{"compound": "NbIrPb", "space_group": "F-43m", "method": "PET-OMAD-S (machine-learned potential)", "remark": "without LO-TO splitting", "highest phonon wavenumber at q = 0 (without LO–TO splitting) [1/cm]": 175}
{"compound": "TaNbPd2", "space_group": "P4mm", "method": "r2SCAN meta-GGA", "calculated energy band gap [eV]": 0.00}
{"compound": "ilmenite-type LiNbO₃", "space_group": "R-3", "system": "-2% biaxial strain in the (11-20) plane", "method": "HSE06 hybrid DFT", "calculated energy band gap [eV]": 5.47, "observed": "unstrained LiNbO3 (R3c): optical gap = 3.72 eV (single crystal, nominally pure, congruent composition (Li-deficient), optical transmission edge)"}
{"compound": "hafnium zirconium titanium sulfide (HfZrTiS₆)", "space_group": "Cm", "system": "+2.4% uniaxial strain along [010]", "method": "r2SCAN+D3(BJ)", "longest Zr–neighbour distance in the first coordination sphere [Å]": 2.579, "average transverse strain [%]": -0.441}
{"compound": "Cu2CdSiS4", "space_group": "Pmn21", "method": "HSE06 hybrid DFT", "calculated energy band gap [eV]": 2.35, "observed": "band gap = 2.45 eV (wurtz-stannite, 300 K, indirect)"}
{"compound": "Ba₂TiS₂Se₂", "space_group": "I4/mmm", "method": "PET-OMat-S (machine-learned potential)", "heat of formation [eV atom⁻¹]": -1.75}
{"compound": "SrAu₄In intermetallic", "space_group": "F-43m", "method": "r2SCAN meta-GGA", "calculated energy band gap [eV]": 0.00}
{"compound": "w-BAs", "system": "+1% biaxial strain in the (10-10) plane, other dimensions held", "method": "HSE06 hybrid DFT", "calculated smallest direct gap [eV]": 2.916, "observed": "unstrained BAs (zinc blende, F-43m): smallest direct gap = 4.12 eV (300 K, spectroscopic ellipsometry)"}
{"compound": "ordered BaS₀.₇₅Te₀.₂₅", "space_group": "Pmmm", "method": "rev-vdW-DF2", "heat of formation [eV atom⁻¹]": -2.15}
{"compound": "CsCdGaCl6", "space_group": "P312", "method": "DFT (PBEsol)", "bulk modulus B [GPa]": 18}
{"compound": "ε-Ti₂N", "space_group": "P4₂/mnm", "system": "-2% biaxial strain in the (110) plane", "method": "DFT (PBEsol)", "lattice parameter a [Å]": 4.879, "cell parameter along the c axis [Å]": 2.943, "ρ [g/cm³]": 5.205, "nearest-neighbor distance averaged over all atoms [Å]": 2.028, "minimum first-shell distance around Ti [Å]": 2.017, "longest Ti–neighbour distance in the first coordination sphere [Å]": 2.073, "observed": "unstrained Ti2N (P42/mnm): density = 4.913 g/cm³ (X-ray density); unstrained Ti2N (rutile, P42/mnm): a = 4.945, c = 3.034 Å"}
{"compound": "KBrCl2", "space_group": "R-3m", "method": "DFT (PBEsol)", "bulk modulus B [GPa]": 14}